{"compound": "Y2Sc2InN5", "space_group": "I4/mmm, #139", "system": "(110) slab, 4.8 Å thick film", "method": "GGA-PBE", "ionization energy [eV]": 3.34}
{"compound": "tetragonal lead monoxide", "system": "freestanding sheet, 2-layer slab", "method": "r2SCAN meta-GGA", "theoretical smallest direct gap [eV]": 2.645, "experimental value": "bulk PbO (P4/nmm): smallest direct gap = 2.84 eV (300 K, optical absorption)"}
{"compound": "BC8 germanium", "system": "(110) slab, 7.4 Å slab, dangling bonds saturated with H", "method": "GGA-PBEsol", "electron affinity [eV]": 3.87}
{"compound": "hcp aluminum", "space_group": "P63/mmc, #194", "system": "(10-10) slab, 12.3 Å thick film", "method": "GGA-PBEsol", "mean distance to the nearest neighbour [Å]": 2.795, "distance between the film's outermost nuclei [Å]": 10.36, "shortest distance between two atoms [Å]": 2.783}
{"compound": "Fe3Co2Ni3", "space_group": "Pm", "method": "LAK", "remark": "doubtful: it includes the strain energy of another functional's geometry", "formation energy [eV per atom]": 0.05}
{"compound": "AlCo", "space_group": "P-6m2", "system": "(11-20) surface, 4.1 Å film", "method": "GGA-PBEsol", "mean distance to the nearest neighbour [Å]": 2.356, "distance between the film's outermost nuclei [Å]": 2.835, "shortest distance between two atoms [Å]": 2.270}
{"compound": "CdZnO2", "space_group": "P3m1", "system": "neutral Cd interstitial, 36-atom cell, from the pure elements", "method": "GGA-PBE", "remark": "doubtful: it includes the strain energy of another functional's geometry", "formation energy [eV]": 2.64}
{"compound": "CsCl-type CoFe", "system": "(110) slab, 9.9 Å thick film", "method": "GGA-PBEsol", "surface energy [J/m²]": 2.66}
{"compound": "MgZnGa4O8", "space_group": "F-43m, #216", "system": "neutral oxygen vacancy defect (next to 3 Ga and 1 Mg), supercell of 28 atoms", "method": "GGA-PBE", "mean outward shift of the defect site's first shell of neighbours [Å]": -0.047, "largest shift of a host atom [Å]": 0.051}
{"compound": "HfTeS2", "system": "chlorine incorporated on the tellurium sublattice in a sheet, 12.5% Cl-doped", "method": "RPBE", "density of states within about 0.4 eV of the Fermi level [states/eV per atom]": 0.140}
{"compound": "nickel", "system": "iron on a lattice site, substituted fraction x = 1/27", "method": "GGA-PBEsol", "remark": "doubtful", "net spin moment of the cell [μB]": 19.21}
{"compound": "TiTaSi2", "space_group": "P-6m2, #187", "system": "(11-20) slab, 7.3 Å thick film", "method": "GGA-PBE", "work function [eV]": 3.20}
{"compound": "Ag3In2", "space_group": "R-3m, #166", "method": "DFT-LDA", "theoretical band gap [eV]": 0.00}
{"compound": "ScIn2AlO6", "space_group": "Cm, #8", "system": "neutral indium interstitial, supercell of 30 atoms", "method": "GGA-PBE", "largest shift of a host atom [Å]": 0.920}
{"compound": "molybdenum mononitride", "space_group": "P63/mmc, #194", "system": "(11-20) slab, 5.6 Å thick film", "method": "DFT-LDA", "surface energy [J/m²]": 2.84}
{"compound": "Co3NiGeSi3", "space_group": "R3, #146", "method": "GGA-PBE", "density of states within about 0.4 eV of the Fermi level [states/eV per atom]": 0.354}
{"compound": "elemental silver", "system": "thin (10-10)-oriented layer, thickness ≈ 10 Å, Cu substituted for the outermost Ag", "method": "GGA-PBEsol", "density of states within about 0.2 eV of the Fermi level [states/eV per atom]": 0.300}
{"compound": "TiSnSe4", "space_group": "P2/m, #10", "system": "freestanding sheet, 1L", "method": "PBE+D3(BJ)", "work function [eV]": 5.63}
{"compound": "M'-yttrium tantalate", "system": "(010) slab, 16.3 Å thick film", "method": "HSE06@PBE", "electron affinity [eV]": 2.80}
{"compound": "BaSrZr2O6", "space_group": "Imm2, #44", "method": "GGA-PBEsol", "electron effective mass [electron masses]": 0.65}
{"compound": "Ta2PdS6", "space_group": "C2/m, #12", "system": "freestanding sheet, 1L", "method": "PBE+D3(BJ)", "mean distance to the nearest neighbour [Å]": 2.408, "height between the outermost atoms [Å]": 3.675, "lattice constant a [Å]": 3.252, "lattice constant b [Å]": 18.12}
{"compound": "In3GaAlP5", "space_group": "R3m, #160", "method": "GGA-PBEsol", "theoretical widest gap near the Fermi level [eV]": 0.699, "theoretical gap between filled and empty levels [eV]": 0.699}
{"compound": "CuAu-type LiBi", "method": "r2SCAN meta-GGA", "bulk modulus [GPa]": 38}
{"compound": "Li2SnN2", "space_group": "P-3m1, #164", "system": "(11-20) slab, 4.9 Å thick film", "method": "r2SCAN meta-GGA", "ionization energy [eV]": 4.42}